Calculated properties

Al₇As₂P₄Sb (space group Cm, No. 8) by PBE+D3(BJ) -> energy of formation -0.45 eV/atom
stishovite (SiO2) (space group P42/mnm), +2.4% uniaxial strain along [110] by PBEsol (remark: without LO-TO splitting) -> top optical phonon 904 cm-1; vs experimental value: unstrained SiO2 (P42/mnm): highest zone-centre phonon = 966.2 cm⁻¹ (Raman)
PdPtZn₂ (space group P4/mmm, No. 123) by SevenNet-0 (machine-learned potential) -> volume 14.6 Å³/atom
Ru4HfZrSi4 (space group P4/mmm) by SCAN -> density of states within about 0.2 eV of the Fermi level 0.336 states/eV per atom
InGaSe2 (space group P4/mmm), +4.5% biaxial strain in the (001) plane, other dimensions held by SCAN -> density of states within about 0.2 eV of the Fermi level 0.433 states/eV per atom, energy relative to the unstrained cell 31.30 meV/atom, mean in-plane stress, positive in tension 4.136 GPa
otavite (CdCO3) (space group R-3c), -2.4% biaxial strain in the (10-10) plane by PBE+D3 -> energy relative to the unstrained cell 5.448 meV/atom, mean in-plane stress, positive in tension -3.089 GPa
Mo₅W (space group C2/m, No. 12) by MACE-MPA-0 (machine-learned potential) -> volume 15.7 Å³/atom
SSe₃TaW (space group P3m1, No. 156) by PBE+D3(BJ) -> density of states within about 0.2 eV of the Fermi level 0.434 states/eV per atom
O₃PbZr (space group Amm2, No. 38), (100) in-plane biaxial strain of +3%, no out-of-plane cell relaxation by RPBE -> energy relative to the unstrained cell 13.84 meV/atom, mean in-plane stress, positive in tension 4.674 GPa
ReSSe (space group P-3m1, No. 164), (0001) in-plane biaxial strain of -1% by PBE+D3(BJ) -> lattice constant a 3.125 Å, lattice constant c 12.59 Å, density 9.276 g/cm³, mean distance to the nearest neighbour 2.433 Å, shortest distance from Se to its first shell of neighbours 2.587 Å, longest distance from Se to its first shell of neighbours 2.587 Å
CuOTeY (space group Pmm2, No. 25) by PBE -> energy of formation -1.49 eV/atom
Ag₂Au₃In₂Sn₂ (space group Imm2, No. 44), (100) in-plane biaxial strain of -2.25%, no out-of-plane cell relaxation by PBE -> density of states within about 0.2 eV of the Fermi level 0.341 states/eV per atom, energy relative to the unstrained cell 12.34 meV/atom, mean in-plane stress, positive in tension -3.938 GPa
Hf₂LaNaO₆ (space group I-42m, No. 121), uniaxial strain ε = -1% along [001] by PBEsol -> volume 13.0 Å³/atom
1T-S₂V, lattice parameters set to CrS₂ values by rVV10 -> mean distance to the nearest neighbour 2.393 Å, mean distance from the V site to its 6 nearest neighbours 2.393 Å
LuScSi2O7 (space group C2), -3% biaxial strain in the (001) plane by PBEsol -> longest distance from Si to its first shell of neighbours 1.640 Å, strain normal to the (001) plane 3.173 %
zinc-blende AlP by GW (G₀W₀@PBE) -> theoretical band gap 2.34 eV; vs experimental value: band gap = 2.49 eV (300 K, indirect)